Compound & Symmetry & Functional & Remark & Volume per atom [Å^3/atom] & measured \\
\hline
Pt$_{3}$Cu$_{2}$ & C2/m, #12 & HISS & - & 14 & - \\
TiVMoCo & P4mm, #99 & DFT (r2SCAN) & - & 14 & - \\
In$_{3}$Au & Fm$\bar{3}$m, #225 & DFT (r2SCAN) & - & 24 & - \\
CaY$_{5}$Ru$_{4}$ & P4/mmm, #123 & DFT (r2SCAN) & - & 23 & - \\
YScCu$_{2}$O$_{2}$Te$_{2}$ & P4mm, #99 & DFT (PBEsol) & - & 17 & - \\
Y2Sb & Pnma & DFT (r2SCAN) & - & 29 & - \\
Cd$_{2}$OS & Cmc2$_{1}$, #36 & hybrid DFT (HSE06) & - & 19 & - \\
NbVAu$_{10}$ & C2/m, #12 & DFT (PBEsol) & not the ground state & 17 & - \\
LaFe$_{2}$AsN & Cmcm, #63 & DFT (r2SCAN) & - & 14 & - \\
Au4Ag2CdSn2 & Cm & PET-OMat-S (machine-learned potential) & - & 20 & - \\
AgTaS$_{3}$ & Cmcm, #63 & PET-OMAD-S (machine-learned potential) & - & 18 & volume = 18.39 Å³/atom (diffraction) \\
BaGd$_{2}$PdO$_{5}$ & P4/mbm, #127 & SevenNet-0+D3(BJ) (machine-learned potential) & - & 14 & volume = 14.25 Å³/atom (diffraction) \\
Ba$_{3}$Ta$_{2}$TiO$_{9}$ & P$\bar{3}$m1, #164 & DFT (r2SCAN) & - & 13 & - \\
ZnCd3Te4 & P-43m & DFT (PBEsol) & - & 32 & - \\
GaAl$_{4}$AsSb$_{4}$ & R3m, #160 & DFT (PBEsol) & - & 28 & - \\
Ba4SrAu2O8 & I4/mmm & hybrid DFT (HSE06) & - & 17 & - \\